PBEsol run on monoclinic Fe3CoMn2 (C2/m), biaxial ε_∥ = -0.8%, (001) plane (remark: doubtful) finished: mean density of states in a window of roughly ±0.2 eV centred on E_F = 1.287 states/eV per atom, DOS spin polarization near E_F = 0.06 %, largest atomic spin magnetic moment = 1.461 Bohr magnetons, strain energy E_s = 1.751 meV atom⁻¹, average in-plane stress (tensile positive) = -3.266 GPa
rVV10 run on triclinic Pb4H6Cl10Si4 (P-1) (remark: doubtful) finished: directionally averaged hole effective mass (harmonic mean) = 4.507 mₑ
PBEsol run on tetragonal TiMnCo4Si2 (P4/nmm) finished: volume per atom = 11.1 Å³ per atom
HSE06 run on tetragonal Sc2AsBi (P4/mmm) finished: volume per atom = 23.8 Å³ per atom
PET-MAD-S 1.6 (machine-learned potential) run on trigonal Mg3Hg3Se4Te2 (P3m1), pressure: 3 GPa finished: volume per atom = 28.4 Å³ per atom
r2SCAN+D3(BJ) run on TaSn3S8 (P-3m1), -0.5% biaxial strain in the (0001) plane finished: volume per atom = 21.9 Å³ per atom
r²SCAN run on rhombohedral MgNi4Ga3 (R-3m) finished: volume per atom = 12.2 Å³ per atom
OFR2 run on orthorhombic Ti3Sn, biaxial ε_∥ = -3%, (001) plane finished: mean density of states in a window of roughly ±0.2 eV centred on E_F = 0.926 states/eV per atom, strain energy E_s = 27.95 meV atom⁻¹, average in-plane stress (tensile positive) = -8.772 GPa
r2SCAN+rVV10 run on rhombohedral AlBi2Se4 (R-3m) finished: calculated VBM–CBM gap = 0.00 eV
HSE06+D3 run on triclinic C4H20Cl6Ir2O6 (P-1), pressure: 4 GPa finished: distance from iridium to the furthest atom in its first coordination sphere = 2.608 Å, (V − V_0)/V_0 = -13.99 %
DD-RSH-CAM run on monoclinic NbNO2F6 (C2/m), pressure: 1 GPa finished: calculated E_g^dir = 10.10 eV
optPBE-vdW run on tetragonal CaNiGa6 (P4/mmm) finished: E_f = -0.35 eV atom⁻¹
PBEsol run on tetragonal ZrVCu2Si4 (P4mm) finished: K_0 = 155 GPa
optB88-vdW run on gamma-gallium selenide (R3m), +1.5% uniaxial deformation along [11-20], cell otherwise fixed finished: electron effective mass = 0.12 mₑ; vs observed: unstrained GaSe (phase not stated): electron mass 0.5 m_e (in the basal plane, indirect-gap conduction band minimum)
PBEsol run on Rb2TeCl4Br2 (I4/mmm) finished: volume per atom = 31.2 Å³ per atom
PBEsol run on Na2CaGe (Fm-3m) finished: calculated VBM–CBM gap = 0.00 eV
LDA run on rhombohedral KBrF6 (potassium hexafluorobromate) (R-3m) finished: calculated E_g^dir = 3.759 eV
mBEEF run on orthorhombic Al3B4Sb5As2 (Imm2) finished: mean density of states in a window of roughly ±0.4 eV centred on E_F = 0.044 states/eV per atom
LAK run on rhombohedral RbIBr6 (R-3m) (remark: doubtful: it relaxed to a cell whose proportions differ from the given one's by over 8%) finished: threshold energy for strong absorption (10 per micrometer) = 1.379 eV, R(589 nm) = 45.63 %, index of refraction at 589 nm = 2.367, imaginary part of the refractive index at 589 nm = 2.465, index of refraction at 193 nm = 1.816, imaginary part of the refractive index at 193 nm = 0.423
vdW-DF run on tetragonal BaYCrNiO5 (P4mm) finished: mean density of states in a window of roughly ±0.2 eV centred on E_F = 0.510 states/eV per atom, DOS spin polarization near E_F = 66.83 %, largest atomic spin magnetic moment = 2.489 Bohr magnetons
r²SCAN run on monoclinic In3Ga2P2As3 (Cm) finished: directionally averaged hole effective mass (harmonic mean) = 0.113 mₑ
PET-OMat-S (machine-learned potential) run on wurtzite aluminum antimonide finished: polycrystalline shear modulus in the Voigt-Reuss-Hill approximation = 28.14 GPa, Young's modulus (Voigt–Reuss–Hill average) = 70.38 GPa, structural energy difference relative to the Pa-3 form = -107.5 meV atom⁻¹, Voigt-Reuss-Hill Poisson ratio ν_VRH = 0.251, empirically estimated Vickers hardness = 4.249 GPa, longitudinal wave velocity of the polycrystalline aggregate = 4.549 km s⁻¹; vs observed: AlSb (F-43m): shear modulus 33 GPa (polycrystal, 298 K), Poisson's ratio 0.268 (isotropic average of measured elastic constants), Knoop hardness 4 GPa, longitudinal speed of sound 4.85 km/s (298 K); AlSb (zincblende, F-43m): Young's modulus 79.4 GPa (isotropic polycrystal average)
AM05 run on tetragonal UNiSb2 (P4/nmm) (remark: not the ground state) finished: magnetic moment = 0.40 μ_B/atom
HSE06+D3 run on triclinic C8H12N4 (P-1), [001] axis strained uniaxially by +2.4% finished: volume per atom = 9.5 Å³ per atom; vs observed: unstrained C8H12N4 (P-1): volume 9.86 Å³/atom (183 K, diffraction)